Simulation summary

Calculations on hexagonal TaPt3 (#187) with PBEsol yield a cell volume per atom of 15.6 Å^3/atom. Experimentally, TaPt3 (Pmmn) has a volume of 15.39 Å³/atom (diffraction).
With LDA, we obtain for NiRuAl3 (Cmmm) (1 + 1 superlattice) a DOS within ~0.4 eV of E_F of 0.449 states/eV per atom.